formula; space group; system; measured; functional; remark; result
zinc-blende GeSi; F-43m; -; -; DFT-HSE06; -; calculated least direct gap 2.54 eV
monoclinic TlSbSe2; P2_1/c; -; -; r2SCAN+rVV10; -; "density 6.78 g/cm³; energy above competing phases 8 meV/atom; cohesive energy 3.00 eV/atom"
CsCaInS3; Cmcm; -; -; vdW-DF3-opt2; -; magnetic moment 0.00 μB per atom
rhombohedral NbZr5N5H2; R3m; -; -; DFT-r2SCAN; -; magnetic moment 0.00 μB per atom
NaCl-type thorium mononitride; -; start: PBEsol; -; G0W0@PBEsol; -; "lifetime of electrons at 2 eV by G0W0 from PBEsol 9.1 fs; inelastic mean free path of electrons at 2 eV by G0W0 from PBEsol 3.5 nm; lifetime of holes at 2 eV by G0W0 from PBEsol 15.3 fs; inelastic mean free path of holes at 2 eV by G0W0 from PBEsol 7.5 nm; inelastic mean free path of electrons at 5 eV by G0W0 from PBEsol 0.5 nm"
monoclinic Ta3TiCu2O11; Cc; -; -; r2SCAN+U; -; volume 12.1 Å³ per atom
tetragonal Ga2CuCo8Ta9Ge7 (001) surface; I-4m2; spin-restricted; -; DFT-r2SCAN; -; surface energy 2.39 J/m²
tetragonal CuYAsO; P4/nmm; -; -; r2SCAN, for the best-conducting or the mean polarisation; -; energy of the lowest plasmon for the best-conducting or the mean polarisation 1.78 eV
tetragonal SnPd5Ge2; I4/mcm; wavelength: 1240, thickness: 10; -; r2SCAN, from the optical spectrum; -; plasma energy of the free electrons 4.31 eV
orthorhombic GeN; Cmc2_1; temperature: 300; -; DFT-r2SCAN; -; "lattice thermal conductivity in its best direction at 300 K by the Boltzmann equation in r2SCAN 51.49 W/(m K); mean lattice thermal conductivity with one isotope of each element at 300 K by the Boltzmann equation in r2SCAN 45.44 W/(m K); share of the heat-carrying phonons' scattering that is by four-phonon collisions at 300 K by the Boltzmann equation in r2SCAN 7.0 %; free path beyond which half of the heat is carried at 300 K by the Boltzmann equation in r2SCAN 161.5 nm; lattice thermal conductivity along a at 300 K by the Boltzmann equation in r2SCAN 23.25 W/(m K); lattice thermal conductivity along b at 300 K by the Boltzmann equation in r2SCAN 51.31 W/(m K)"
tetragonal PtLi4; I4/m; -; -; DFT-r2SCAN; -; "density 5.08 g/cm³; energy above competing phases 12 meV/atom; cohesive energy 2.75 eV/atom; states at Fermi level 0.25 per eV per atom"
tetragonal Ga2InRu; P-42_1m; -; -; r2SCAN+rVV10; -; "shear modulus 66 GPa; Young's modulus 166 GPa"
tetragonal CoLi5N4; P4/m; -; -; DFT-r2SCAN; -; calculated band gap 0.00 eV
Mg2Ga2(CN2)5; P-1; -; -; r2SCANh; without LO-TO splitting; highest zone-center phonon 2238 cm⁻¹
orthorhombic CuPtSi; Pnma; -; -; DFT-r2SCAN; -; calculated band gap 0.00 eV
cubic NaB12 (210) surface; Fm-3m; -; -; DFT-r2SCAN; -; surface energy 1.78 J/m²
trigonal Sn2Na2Rb2Sb2BrCl; P-3m1; -; -; strained cells' stresses (r2SCAN+rVV10); -; longitudinal modulus, as AMSET was given it 44 GPa
cubic Be2NiCo; Fm-3m; -; -; phonons alone in PBEsol, at 300 K; -; mean free path of electrons at 300 K 24.0 nm
tetragonal Pt2BeS3; I-4m2; temperature: 300; -; Boltzmann equation in r2SCAN; -; "mean lattice thermal conductivity in r2SCAN at 300 K 52.0 W/(m K); lattice thermal conductivity in its worst direction at 300 K by the Boltzmann equation in r2SCAN 25.03 W/(m K); ratio of the best direction's lattice thermal conductivity to the worst's at 300 K by the Boltzmann equation in r2SCAN 2.62; mean width of the phonons, as a share of their frequency, at 300 K by the Boltzmann equation in r2SCAN 0.31 %; share of the lattice thermal conductivity that is tunnelling between modes at 300 K by the Boltzmann equation in r2SCAN 0.07 %"
monoclinic TaZrHf2B4 (001) surface; Pm; -; -; DFT-r2SCAN; -; surface energy 2.15 J/m²
CsTlCu2O2; P-4; temperature: 300; -; Boltzmann equation in PET-MAD, on a structure that the potential relaxed and DFT didn't; -; "mean lattice thermal conductivity at 300 K by the Boltzmann equation in a learned potential 0.39 W/(m K); lattice thermal conductivity in its best direction at 300 K by the Boltzmann equation in a learned potential 0.40 W/(m K); lattice thermal conductivity in its worst direction at 300 K by the Boltzmann equation in a learned potential 0.35 W/(m K); ratio of the best direction's lattice thermal conductivity to the worst's at 300 K by the Boltzmann equation in a learned potential 1.13; mean lattice thermal conductivity with one isotope of each element at 300 K by the Boltzmann equation in a learned potential 0.39 W/(m K); mean width of the phonons, as a share of their frequency, at 300 K by the Boltzmann equation in a learned potential 6.90 %"
RbCuO; I4/mmm; -; -; r2SCAN+U; -; "shear modulus 12 GPa; Young's modulus 32 GPa"
InSbSe; Pnma; wavelength: 980, thickness: 1000, diameter: 20, bias: 1, gap: HSE06, bands: hse06; -; a photodiode's simulation (drift-diffusion, with HSE06's gap and carriers and r2SCAN+rVV10's spectrum); -; "quantum efficiency at 980 nm 0.00 %; bandwidth-efficiency product 0.00 GHz"
triclinic HgGe2Si2O7; P-1; start: r²SCAN; -; GW (G0W0@r2SCAN); -; calculated band gap 5.56 eV
tetragonal cesium aluminate; I4_1/amd; -; CsAlO2 (Fd-3m): volume 16.60 Å³/atom (diffraction); DFT-r2SCAN; -; volume 20.2 Å³ per atom
orthorhombic Re4W2B3 (110) surface; Ima2; -; -; r2SCAN+rVV10; -; work function 5.05 eV
hexagonal Cd2B9N9; P-6; -; -; DFT-r2SCAN; -; "least plasma energy over polarisations 0.01 eV; ratio of the second-greatest to the greatest of the three principal plasma energies 1; share of sunlight that a flat surface absorbs 62 %; transmittance of daylight through a film 10 nm thick 70 %; plasmonic quality −ε1/ε2 at 633 nm 0.00; reflectance at 633 nm 26 %"
triclinic Ta7Ca6N14 (12-2) surface; P-1; -; -; DFT-r2SCAN; -; surface energy 0.96 J/m²
SrPb3Dy2Ta2O12; P21; -; -; DFT-HSE06; 4f levels left out; calculated least direct gap 4.41 eV
Ba3LaBi3; R3c; temperature: 900, bands: hse06, carriers: holes, doping: 19; -; strained cells' stresses (r2SCAN); -; longitudinal modulus, as AMSET was given it 55 GPa
Bi2FeGaO6; P1; -; -; r2SCAN+U; -; volume 13.4 Å³ per atom
tetragonal SnThNSeI (001) surface; P4/nmm; -; -; DFT-r2SCAN; -; surface energy 0.03 J/m²